Computed values

- orthorhombic CaCdCu₄O₆ (Pmm2): r²SCAN volume 12.0 Å³/atom
- fluorite-type BaF₂, biaxially strained by +0.8% in the (110) plane: PET-OMat-S (machine-learned potential) volume 20.9 Å³/atom; vs lab value: unstrained BaF2 (Fm-3m): volume = 19.86 Å³/atom (diffraction)